DFT results

| Compound | Symmetry | System | experiment | Theory | Remark | Result |
|---|---|---|---|---|---|---|
| monoclinic Li3NaB2F10 | C2/m | (001) biaxial strain, ε∥ = +1%, ε⊥ = 0 | - | r2SCAN meta-GGA | - | lowest optical phonon at the zone centre (negative if imaginary) 44.41 cm⁻¹ |
| orthorhombic AlZn2Ag4 | Cmmm | - | - | r2SCAN+SOC | doubtful: it includes the strain energy of another functional's geometry | formation energy 0.01 eV/atom |
| tetragonal FeSi2 | - | - | - | PET-OMat-S (machine-learned potential) | without LO-TO splitting | highest zone-center phonon 533 cm-1 |
| orthorhombic GaIn2AsSb2 | Imm2 | - | - | PET-MAD-S 1.6 (machine-learned potential) | - | elastic Debye temperature 223.1 K |
| Si | Pbam | - | Si (diamond structure, Fd-3m): smallest direct gap = 3.35 eV (at Gamma point) | TPSSh | - | calculated smallest direct gap 1.625 eV |
| P4SeS | P-1 | - | - | DFT-LDA | - | energy of mixing from P2Se and P2S in the P21/m structure -1.700 meV/atom; highest zone-centre vibration of the computed cell 471.5 cm⁻¹ |
| hcp Cd | - | ε_[11-20] = -0.75%, uniaxial | unstrained Cd (P63/mmc): volume = 21.59 Å³/atom (diffraction) | r2SCAN meta-GGA | - | volume 22.0 Å³/atom |
| rhombohedral SnZnSe3 | R-3 | - | - | r2SCAN meta-GGA | - | lowest optical phonon at the zone centre (negative if imaginary) 56.08 cm⁻¹ |
| Na4AgI5 | Immm | - | - | PET-OMat-S (machine-learned potential) | without LO-TO splitting | highest zone-center phonon 155 cm-1 |
| tetragonal HfSr2Se4 | I4/mmm | - | - | DFT (PBEsol) | - | bulk modulus 55 GPa |
| Li4HF3 | Pm-3m | - | - | r2SCAN meta-GGA | - | calculated band gap 7.87 eV |
| tetragonal AuZr2Y | P4mm | at the lattice parameters of YZr2Ni | - | HISS+SOC | - | density of states within about 0.2 eV of the Fermi level 0.563 states/eV per atom; mean Fermi velocity 3.830 10⁵ m/s |
| NaScSeTe | I212121 | - | - | DFT (PBEsol) | - | electron effective mass 1.65 m_e |
| monoclinic Ga6P3NSb2 | Cm | - | - | SevenNet-0 (machine-learned potential) | doubtful: the cell and its end members may not have kept one structure | energy of mixing from Ga3P2Sb and Ga3N2Sb in the Cm structure 52.63 meV/atom |
| orthorhombic Mo3Ti | Immm | - | - | r2SCAN+D3(BJ)-ATM | - | formation energy -0.13 eV/atom |
| rhombohedral Bi2Au3Rb2Cs | R-3m | - | - | r2SCAN meta-GGA | - | volume 35.5 Å³/atom |
| tetragonal Ca3SbBrCl2 | P4/mmm | - | - | r2SCAN+D4 | doubtful | birefringence (extraordinary less ordinary index) -0.047 |
| B4P2NSb | P-4m2 | - | - | r2SCAN meta-GGA | without LO-TO splitting | highest zone-center phonon 838 cm-1 |
| Na2Cu2ZrO4 | C2/m | - | - | DFT (PBEsol) | - | electron effective mass 0.61 m_e |
| tetragonal Cs2Sr2PBi | P4mm | - | - | HSE12 | - | calculated band gap 1.72 eV |
| tetragonal WVTi | I4mm | - | - | optB86b-vdW | - | calculated band gap 0.00 eV |
| orthorhombic Ti3Se | Cmcm | - | - | r2SCAN meta-GGA | - | density of states within about 0.2 eV of the Fermi level 0.695 states/eV per atom |
| monoclinic Pb2SiGe3 | Cm | - | - | DFT (PBEsol) | - | volume 27.6 Å³/atom |
| rhombohedral AuK2Cs3Sb2 | R-3m | (0001) biaxial strain, ε∥ = +2.4%, ε⊥ = 0 | - | DFT (PBEsol) | - | calculated band gap 0.95 eV |